Simulation summary

## BaGa2Ge2O8 (P21/c), on the r2SCAN+rVV10 structure
r2SCAN meta-GGA results
remark: of the electrons alone, at long wavelengths
refractive index n: 1.71
refractive index anisotropy (Δn): 0.0232

## beta-Ge3N4 (P63/m)
AM05 results
cell length a: 8.052 angstrom
lattice parameter c: 3.081 angstrom
experiment: a = 8.028, c = 3.077 Å (β)

## triclinic K2Au2SnS4 (potassium gold tin sulfide) (P-1, triclinic)
HSEsol results
atomic volume: 27 Å3/atom
experiment: volume = 26.85 Å³/atom (diffraction)

## rhombohedral Tl2O (thallium oxide) (R-3m, rhombohedral)
BLYP results
remark: it relaxed far from the starting structure
cell length a: 3.731 angstrom
lattice parameter c: 73.736 angstrom
experiment: a = 3.516, c = 37.67 Å (trigonal)

## rocksalt NaBr (Fm-3m, cubic)
MS2 results
formation energy from the elements: -1.7 eV/atom
experiment: formation enthalpy = -361.95 kJ/mol (298 K)

## 3R-AlCuO2
HSEsol results
theoretical Eg^dir: 3.91 eV

## ε-FeSi (P213, cubic)
r2SCAN-L results
formation energy from the elements: -0.3 eV/atom
experiment: formation enthalpy = -80.39 kJ/mol (298 K, calorimetry by Körber and Oelsen)

## tetragonal HgCl (mercury chloride) (I4/mmm, tetragonal)
HSE06+D3 results
cell length a: 4.443 angstrom
lattice parameter c: 10.960 angstrom
experiment: a = 4.46, c = 10.91 Å (HgCl type)

## LaAgSb2 (P4/nmm)
DFT (PBE) results
atomic volume: 27 Å3/atom

## cubic TiSrO3
DFT (PBE) results
atomic volume: 12 Å3/atom
experiment: volume = 11.91 Å³/atom (diffraction)

## tetragonal scheelite VBiO4 (I41/a, tetragonal)
HSE06+D3 results
remark: of the electrons alone, at long wavelengths
refractive index n: 2.44
refractive index anisotropy (Δn): 0.171
experiment: VBiO4 (phase not stated): refractive index = 2.45 (single crystal, at 670 nm, mean refractive index)

## apatite Ca5P3O12F
HSE06+D3 results
theoretical band gap: 7.6 eV

## chalcopyrite AlCuTe2
rVV10 results
cell length a: 6.126 angstrom
lattice parameter c: 12.185 angstrom
experiment: a = 5.976, c = 11.8 Å (chalcopyrite, 298 K)

## ilmenite TiCoO3
PBE0 results
atomic volume: 10 Å3/atom
experiment: volume = 10.31 Å³/atom (diffraction)

## hexagonal Pb5P3O12Cl (P63/m, hexagonal)
PBE0 results
theoretical Eg^dir: 5.58 eV

## paramelaconite (Cu4O3)
HSE06 hybrid DFT results
cell length a: 5.840 angstrom
lattice parameter c: 9.865 angstrom
experiment: a = 5.837, c = 9.932 Å